{"formula": "layered LiVO2", "sg": "R-3m", "xc": "r2SCAN meta-GGA", "maximum local magnetic moment [μB]": 1.41, "magnetization [T]": 0.00, "FM stabilisation energy against the most favourable competing order [meV per magnetic atom]": -76}
{"formula": "Tl2CoI4", "sg": "P21, #4", "xc": "r2SCAN meta-GGA", "average volume per atom [Å³ per atom]": 41}
{"formula": "CrVO2", "sg": "P2/c, #13", "xc": "r2SCAN+U", "theoretical density [g cm⁻³]": 4.70, "E_hull (compound itself excluded from the hull) [meV per atom]": 157}
{"formula": "In6SCl4", "sg": "P4/mnc", "xc": "r2SCAN+rVV10", "average volume per atom [Å³ per atom]": 27}
{"formula": "K2U3O10", "sg": "I4/mmm, #139", "xc": "r2SCAN+U", "formation enthalpy [eV atom⁻¹]": -2.9}
{"formula": "NiMnF6", "sg": "I4/m, #87", "xc": "r2SCAN+U", "calculated Eg^dir [eV]": 2.83}
{"formula": "K4Cu4AlF15", "sg": "P21/m, #11", "xc": "r2SCAN meta-GGA", "magnetic moment [Bohr magnetons per atom]": 0.0}
{"formula": "TaTcO4", "sg": "P-1, #2", "xc": "r2SCAN meta-GGA", "remark": "the magnetic order is undecided", "maximum local magnetic moment [μB]": 0.62, "magnetization [T]": 0.17, "absolute spin polarisation at the Fermi level [%]": 100, "FM stabilisation energy against the most favourable competing order [meV per magnetic atom]": 1}
{"formula": "Pb3Re2O8F4", "sg": "C2, #5", "xc": "r2SCAN+rVV10", "magnetic moment [Bohr magnetons per atom]": 0.0}
{"formula": "Fe3CrO6", "sg": "Pc, #7", "case": "transition: Néel", "xc": "r2SCAN linear response, Monte Carlo", "T_N (linear response) [K]": 813}
{"formula": "Na2SO3", "sg": "P-3", "xc": "HSE06 hybrid DFT", "calculated band gap Eg [eV]": 6.4}
{"formula": "BaB2O3F2", "sg": "P63cm", "xc": "r2SCAN meta-GGA", "magnetic moment [Bohr magnetons per atom]": 0.0}
{"formula": "Si2CN", "sg": "Pnnm, #58", "xc": "r2SCAN meta-GGA", "formation enthalpy [eV atom⁻¹]": -0.5}
{"formula": "CaFe2SiO6", "sg": "C2, #5", "xc": "r2SCAN meta-GGA", "formation enthalpy [eV atom⁻¹]": -2.5}
{"formula": "Cs2AgBiF6", "sg": "I4/m, #87", "xc": "r2SCAN+rVV10", "average volume per atom [Å³ per atom]": 20}
{"formula": "Rb2KAgF6", "sg": "I4/m", "xc": "r2SCAN meta-GGA", "calculated band gap Eg [eV]": 1.5}
{"formula": "Be6B2O9", "sg": "C2, #5", "xc": "r2SCAN meta-GGA", "average volume per atom [Å³ per atom]": 7}
{"formula": "RbAgMn3Se4", "sg": "P2", "xc": "r2SCAN+rVV10", "formation enthalpy [eV atom⁻¹]": -0.9}
{"formula": "BaAlF5", "sg": "P212121", "xc": "HSE06 hybrid DFT", "calculated band gap Eg [eV]": 9.8}
{"formula": "aluminium phosphate (AlPO4)", "sg": "Fddd, #70", "case": "compare: structure", "xc": "RPBE", "RPBE equilibrium volume [Å³ per atom]": 21.86, "energy of formation E_f at the RPBE level [eV atom⁻¹]": -2.487, "observed": "AlPO4 (P3221): volume 12.88 Å³/atom (298 K, diffraction); AlPO4 (phase not stated): formation enthalpy -1733.8 kJ/mol, or -2.9949 eV/atom (single crystal, 298 K)"}
{"formula": "CrSeCl", "sg": "F-43m, #216", "xc": "GGA-PBE", "formation enthalpy [eV atom⁻¹]": -0.8}
{"formula": "BaOsNbO6", "sg": "P312", "xc": "r2SCAN+rVV10", "formation enthalpy [eV atom⁻¹]": -2.4}
{"formula": "GeH4", "sg": "Imm2", "xc": "r2SCAN+rVV10", "theoretical density [g cm⁻³]": 2.27, "E_hull (compound itself excluded from the hull) [meV per atom]": 228, "cohesion energy [eV atom⁻¹]": 2.46}
{"formula": "potassium hexafluorochromate(IV) (K2CrF6)", "sg": "P-3m1, #164", "xc": "r2SCAN+rVV10", "theoretical density [g cm⁻³]": 3.33, "E_hull (compound itself excluded from the hull) [meV per atom]": -60, "cohesion energy [eV atom⁻¹]": 4.28}